Calculated properties

Calculations on cubic BaO4Se (#216) with DFT (PBEsol) yield a V/N of 18 Å³/atom. In experiments on BaO4Se (Pnma), the volume is 15.65 Å³/atom (diffraction).
Calculations on tetragonal MoO6Re (#99) with PET-MAD-S 1.6 (machine-learned potential) yield a V/N of 13 Å³/atom.
With DFT-LDA, we obtain for monoclinic GeK2O4Sn (#5) a V/N of 16 Å³/atom.
Calculations on trigonal AlGaN2 (#156) (ε_biax = +1% in the (0001) plane) with PET-MAD-S 1.6 (machine-learned potential) yield a V/N of 11 Å³/atom.